Calculated properties

Formula & Space group & Case & expt. & Theory & Volume [Å³ per atom] \\
\hline
zinc-blende AsGa & F-43m, cubic & under biaxial strain of -0.75% in the (001) plane & unstrained AsGa (F-43m): volume = 22.59 Å³/atom (diffraction) & PET-OMat-S (machine-learned potential) & 23.6 \\
ordered Sn$_{0.125}$Si$_{0.375}$Ge$_{0.5}$ & P-4m2, tetragonal & - & - & GFN1-xTB (tight binding) & 24.2 \\